Q: What does HSE06 give for YScInAlO₆ in No. 146?
A: The calculated E_gap is 5.3 eV.

Task: estimate the PBEsol result for a (1 1 0)-oriented LaAg₂ surface in No. 74 (thickness t = 8.0 Å).
Answer: calculated E_gap 0.0 eV

In the lab, Mo0.5W0.5Se2 (monolayer, P63/mmc) shows an optical gap of 1.57 eV (monolayer, 300 K, photoluminescence).
Task: estimate the HSE06@PBE result for a nanosheet of WMoSe₄ in No. 51 (layer number N = 1).
Answer: calculated E_gap 2.0 eV

Q: What does PBE give for a (1 0 0)-oriented PdNiSi₂ surface in No. 4 (thickness t = 9.1 Å)?
A: The calculated E_gap is 0.0 eV.

Measurements on CsBr (Pm-3m) find a band gap of 7.3 eV.
Task: estimate the MS2 result for B2 caesium bromide.
Answer: calculated E_gap 5.2 eV

Q: What does LDA give for a nanosheet of SnPt₄Se₁₀ in No. 12 (layer number N = 1)?
A: The calculated E_gap is 1.0 eV.

Task: estimate the LDA result for FeNi₃ in No. 225.
Answer: calculated E_gap 0.0 eV

In the lab, bulk ZrSi (B27, Pnma) shows a band gap of 0 eV (metallic, no gap).
Q: What does AM05 give for the (100) surface of α-ZrSi in Pnma (13.9 Å film)?
A: The calculated E_gap is 0.0 eV.

Q: What does HSE06@PBE give for the (10-10) surface of Cs2ZrF6 in P-3m1 (16.1 Å film)?
A: The calculated E_gap is 8.5 eV.

Task: estimate the r2SCAN result for a (0 1 0)-oriented TiPtCuAl₃ surface in No. 38 (thickness t = 7.4 Å).
Answer: calculated E_gap 0.0 eV

Task: estimate the PBEsol result for a (1 1 0)-oriented SrCaPBr surface in No. 123 (thickness t = 12.3 Å).
Answer: calculated E_gap 0.4 eV

Experiment gives BaSiN2 (Cmce) a band gap of 4.1 eV (powder, diffuse reflectance).
Task: estimate the HSE06@PBE result for BaSiN₂ in No. 64.
Answer: calculated E_gap 4.1 eV

Task: estimate the HSEsol result for a (112̄0)-oriented O3-type sodium thiochromite surface in No. 166 (thickness t = 5.3 Å) (remark: doubtful: the cells may be in different spin or electronic states, so their differences needn't come from the stated change).
Answer: calculated E_gap 0.6 eV

Task: estimate the HSE06 result for a nanosheet of In₃GaSe₄ in No. 6 (layer number N = 1).
Answer: calculated E_gap 2.5 eV

Q: What does HSE06 give for a nanosheet of Bi₅SbSe₉?
A: The calculated E_gap is 1.3 eV.

Q: What does HSE06@PBE give for a (112̄0)-oriented BAlNP surface in No. 160 (thickness t = 4.7 Å)?
A: The calculated E_gap is 1.4 eV.

Task: estimate the rev-vdW-DF2 result for a film, in (100) orientation, of TaW (thickness ≈ 11 Å).
Answer: calculated E_gap 0.0 eV

Experimentally, bulk InSb (F-43m) has a band gap of 0.16 eV.
Task: estimate the LDA result for a (101̄0)-oriented wurtzite indium monoantimonide surface (thickness t = 16.2 Å).
Answer: calculated E_gap 0.2 eV

Measurements on MgO (Fm-3m) find a band gap of 7.8 eV (rock-salt, approximate).
Task: estimate the HSE06@PBE result for MgO in Fm-3m.
Answer: calculated E_gap 6.5 eV

Q: What does vdW-DF2 give for WMoTe₄ in No. 51?
A: The calculated E_gap is 0.6 eV.

Q: What does PBE0@PBE give for a (112̄0)-oriented Mg₃ZnO₄ surface in No. 156 (thickness t = 6.4 Å)?
A: The calculated E_gap is 4.9 eV.

Q: What does SCAN give for Si2Sb3AsO14 in P3?
A: The calculated E_gap is 2.5 eV.

Task: estimate the LDA result for VBC in No. 187.
Answer: calculated E_gap 0.0 eV

Experimentally, LiGaS2 (Pna21) has a band gap of 4.15 eV (orthorhombic Pna21, single crystal, optical absorption).
Task: estimate the PBEsol result for orthorhombic lithium gallium disulfide.
Answer: calculated E_gap 2.9 eV